We ran HSE06 on PtTe2 (R-3m) and found that its calculated band gap is 0.0 eV. Experimentally, PtTe2 (layered 1T, P-3m1) has a band gap of 0.5 eV (monolayer, scanning tunneling spectroscopy).

When LaYIn2 (P4/mmm, no. 123) is calculated with r²SCAN, the electrons per atom (filled shells, In 5s) is 1.2, the band centre from the Fermi level (filled shells, In 5s) is -5.60 eV, the electrons per atom (filled shells, In 5p) is 2.1 and the band centre from the Fermi level (filled shells, In 5p) is -1.81 eV.